LiTaOsGe (F-43m) by PBE0 → computed minimum direct band gap 2.827 eV
B3 V1 (R-3m, #166), lattice fixed to that of WB3 by PET-OMat-S (machine-learned potential) → lowest zone-center optical phonon frequency (negative if imaginary) 265.9 cm⁻¹
rock-salt CdS (Fm-3m), +2% biaxial strain in the (001) plane by AM05 → atomic volume 20 A^3/atom [experiment: unstrained CdS (F-43m): volume 24.81 Å³/atom (diffraction)]
C1 Ge4 Si1 (P3m1, #156), at p = 3 GPa by LDA → atomic volume 17 A^3/atom
Cd1 Na2 S4 Sn1 (I-4, #82) by r2SCAN → lowest zone-center optical phonon frequency (negative if imaginary) 73.09 cm⁻¹, mean high-frequency relative permittivity 4.150, polarization-averaged long-wavelength refractive index 2.037, birefringence (n_e − n_o) 0.033
Al4 As1 B2 Sb5 (P3m1, #156) by PET-OMAD-S (machine-learned potential) → lowest zone-center optical phonon frequency (negative if imaginary) 29.90 cm⁻¹
Cd3 Mg1 S3 Se1 (R3m, #160) by r2SCAN → atomic volume 26 A^3/atom
H6 Hf1 K2 (P-62m, #189) by HLE16 → computed bandgap energy 4.2 eV
Ag1 Au2 (C2/m, #12) by r2SCAN+SOC → electronic DOS in a window of about ±0.2 eV centered on the Fermi energy 0.265 states/eV per atom
Cr1 F6 Rb1 (R-3, #148), biaxially strained by -2.4% in the (0001) plane by LDA+U → maximum local spin moment 1.067 Bohr magnetons, direction-averaged in-plane stress σ_ip (positive for tension) -2.236 GPa
zinc cyanamide (ZnCN2) (R-3m, #166) by PET-OMAD-S (machine-learned potential) → formation energy -0.1 eV atom⁻¹
In1 Li1 Pt1 Zr1 (F-43m, #216), biaxially strained by +2% in the (001) plane by HSE06 → computed minimum direct band gap 1.958 eV
O1 S8 W3 (Cmmm, #65), at p = 8 GPa by r2SCAN → lowest zone-center optical phonon frequency (negative if imaginary) -443.2 cm⁻¹
Cs3 La2 S6 Sc1 (Cm, #8) by r2SCAN → crystallographic density D_x 4.135 g/cm^3, average nearest-neighbor distance 2.902 Å, lattice parameter along the a axis 7.228 Å, cell length b 12.51 Å, c 8.468 Å, interaxial angle β in the conventional cell 106.6 degrees
In4 Sc4 Ti1 Zr3 (C2/m, #12) by PBEsol → ΔE_mix vs. P63/mmc ScZrIn and P63/mmc ScTiIn 2.591 meV/atom, Poisson's ratio (Hill) 0.280, longitudinal acoustic velocity (polycrystalline average) 4.896 km/s, aggregate shear-wave velocity V_S 2.708 km/s, Θ_D (elastic) 323.6 K
Na2 S2 Sc1 Se2 Y1 (P2/m, #10) by PBEsol → formation energy -1.7 eV atom⁻¹
Al1 Ga3 Mg2 O8 (R3m, #160) by LDA → computed bandgap energy 3.1 eV
Ba1 Sr1 Te2 (R-3m, #166), [11-20] axis strained uniaxially by +1.5% by PBEsol+D3 → atomic volume 38 A^3/atom
NaBe4As3 (R-3m) by mBEEF → atomic volume 16 A^3/atom
Pt2 S2 Te4 Zr1 (P3m1, #156) by optB88-vdW → electronic DOS in a window of about ±0.2 eV centered on the Fermi energy 0.442 states/eV per atom
C1 Mg1 Ti2 (R3m, #160) by MACE-MPA-0 (machine-learned potential) → formation energy -0.5 eV atom⁻¹
tetragonal potassium niobium oxide, -4.5% [001] uniaxial strain, lateral dimensions fixed by HSE06 → distance from oxygen to the furthest atom in its first coordination sphere 1.977 Å
As2 Cd2 P1 Sb1 Si2 (C2, #5), +2% [010] uniaxial strain, lateral dimensions fixed by mBEEF → E(ε) − E(0) 2.689 meV/atom, uniaxial normal stress (compression negative) 1.966 GPa
Hf1 N6 Ru4 V1 (P3m1, #156) by r2SCAN → formation energy -0.1 eV atom⁻¹
indium vanadate-V, at p = 3 GPa by PBEsol → lowest zone-center optical phonon frequency (negative if imaginary) 80.26 cm⁻¹, mean high-frequency relative permittivity 6.902, polarization-averaged long-wavelength refractive index 2.627
Br2 Cd1 O2 Sr2 (C2/m, #12) by PBEsol (remark: without LO-TO splitting) → ω_max(Γ) 565 cm⁻¹
LiMgInO3 (Imm2) by HSE06 → computed bandgap energy 4.2 eV
Ca4 Mg1 S3 Te2 (Imm2, #44) by LDA → atomic volume 24 A^3/atom
HfTiO4 (Pmn21) by PBEsol → highest Gamma-point phonon wavenumber of the calculated cell 680.6 cm⁻¹
Cr2 I6 Pb1 (C2/m, #12) by rVV10 → atomic volume 36 A^3/atom
Au3 Zr1 (I4/mmm, #139) by PBEsol → electronic DOS in a window of about ±0.2 eV centered on the Fermi energy 0.555 states/eV per atom, avg. Fermi velocity v_F 5.265 10⁵ m/s, Hill-averaged shear modulus G_H 42.66 GPa, VRH Young's modulus 118.1 GPa, C11 217.2 GPa, C12 126.0 GPa
Hf1 Mo1 O6 V2 (R3, #146) by MS-PBEl → computed bandgap energy 0.0 eV